* PtZn7 (space group Fm-3m), +0.5% biaxial strain in the (110) plane: r2SCAN meta-GGA (remark: doubtful: the k-mesh, or the interpolation on it, may be too coarse) density 9.616 g/cm^3, average nearest-neighbor distance ⟨dNN⟩ 2.693 angstrom, shortest Pt nearest-neighbour distance 2.693 angstrom, (110) out-of-plane strain -0.487 %
* Nb₄MgC₂As (space group P6̄m2, #187): r2SCAN meta-GGA density 6.727 g/cm^3, average nearest-neighbor distance ⟨dNN⟩ 2.367 angstrom, unit-cell parameter a 3.259 angstrom, cell parameter along the c axis 13.28 angstrom, mean bond length between the Mg site and its 6 nearest neighbours 3.121 angstrom
* ZrOsCoGa (space group F4̄3m, #216): r2SCAN meta-GGA density 11.52 g/cm^3, average nearest-neighbor distance ⟨dNN⟩ 2.677 angstrom, unit-cell parameter a 6.183 angstrom, mean bond length between the Os site and its 8 nearest neighbours 2.677 angstrom
* Cd2Al2O5 (space group R3m): HSE06 hybrid DFT density 5.627 g/cm^3, average nearest-neighbor distance ⟨dNN⟩ 1.980 angstrom, unit-cell parameter a 3.178 angstrom, cell parameter along the c axis 36.32 angstrom, average distance from the Al site to its first coordination shell 1.957 angstrom
* Sc₃NiCu₂Al₃ (space group P6̄2m, #189): r2SCAN meta-GGA density 4.560 g/cm^3, average nearest-neighbor distance ⟨dNN⟩ 2.594 angstrom, unit-cell parameter a 6.985 angstrom, cell parameter along the c axis 3.461 angstrom, mean bond length between the Ni site and its 9 nearest neighbours 2.580 angstrom
* Au₂SnSb (space group Imma, #74): r2SCAN meta-GGA density 11.39 g/cm^3, average nearest-neighbor distance ⟨dNN⟩ 2.846 angstrom, unit-cell parameter a 8.005 angstrom, b-axis length 11.39 angstrom, cell parameter along the c axis 8.114 angstrom
* Hf₂IrPdSi₂ (space group P2₁/m, #11): r2SCAN meta-GGA density 12.43 g/cm^3, average nearest-neighbor distance ⟨dNN⟩ 2.542 angstrom
* TiRu₂Ni (space group P4/mmm, #123): r2SCAN meta-GGA density 9.735 g/cm^3, average nearest-neighbor distance ⟨dNN⟩ 2.638 angstrom, unit-cell parameter a 3.784 angstrom, cell parameter along the c axis 3.677 angstrom, mean bond length between the Ti site and its 12 nearest neighbours 2.651 angstrom
* CoPb₂ (space group C2/m, #12): DFT (PBEsol) density 12.22 g/cm^3, average nearest-neighbor distance ⟨dNN⟩ 2.642 angstrom, unit-cell parameter a 10.05 angstrom, b-axis length 3.938 angstrom, cell parameter along the c axis 7.744 angstrom, ∠(a, c) of the conventional cell 122.9 degrees
* Sc₄Co₂Sn₅ (space group C2/m, #12): r2SCAN meta-GGA density 6.454 g/cm^3, average nearest-neighbor distance ⟨dNN⟩ 2.656 angstrom, unit-cell parameter a 13.43 angstrom, b-axis length 4.210 angstrom, cell parameter along the c axis 10.21 angstrom, ∠(a, c) of the conventional cell 127.4 degrees
* C₅H₅I₃GaN (space group P2₁/c, #14): rVV10 density 3.118 g/cm^3, average nearest-neighbor distance ⟨dNN⟩ 1.467 angstrom, unit-cell parameter a 7.079 angstrom, b-axis length 16.66 angstrom, cell parameter along the c axis 10.85 angstrom, ∠(a, c) of the conventional cell 118.1 degrees [measured: a = 23.845, b = 8.523, c = 22.345 Å (single crystal, 123 K, single-crystal X-ray diffraction, on the paper's own axes)]
* Mg₂YPO₆ (space group R3, #146): HSE06 hybrid DFT density 4.319 g/cm^3, average nearest-neighbor distance ⟨dNN⟩ 1.828 angstrom, unit-cell parameter a 5.077 angstrom, cell parameter along the c axis 13.67 angstrom, mean bond length between the P site and its 6 nearest neighbours 1.729 angstrom
* CdGa₃ (space group Cmmm, #65): DFT (PBEsol) density 7.128 g/cm^3, average nearest-neighbor distance ⟨dNN⟩ 2.911 angstrom, unit-cell parameter a 5.994 angstrom, b-axis length 8.587 angstrom, cell parameter along the c axis 2.911 angstrom, mean bond length between the Cd site and its 12 nearest neighbours 2.982 angstrom
* PtPdCo₃ (space group Imm2, #44): DFT (PBEsol) density 12.82 g/cm^3, average nearest-neighbor distance ⟨dNN⟩ 2.442 angstrom, unit-cell parameter a 2.628 angstrom, b-axis length 3.527 angstrom, cell parameter along the c axis 13.37 angstrom, mean bond length between the Co site and its 12 nearest neighbours 2.556 angstrom
* Rb₂Pb₂AsP (space group R3m, #160): HSE06 hybrid DFT density 5.518 g/cm^3, average nearest-neighbor distance ⟨dNN⟩ 2.970 angstrom, unit-cell parameter a 4.248 angstrom, cell parameter along the c axis 39.93 angstrom, mean bond length between the Rb site and its 3 nearest neighbours 3.341 angstrom
* Ti₂PdAgGa₄ (space group Amm2, #38): r2SCAN meta-GGA density 7.565 g/cm^3, average nearest-neighbor distance ⟨dNN⟩ 2.556 angstrom, unit-cell parameter a 6.311 angstrom, b-axis length 3.891 angstrom, cell parameter along the c axis 10.53 angstrom, mean bond length between the Ag site and its 9 nearest neighbours 2.733 angstrom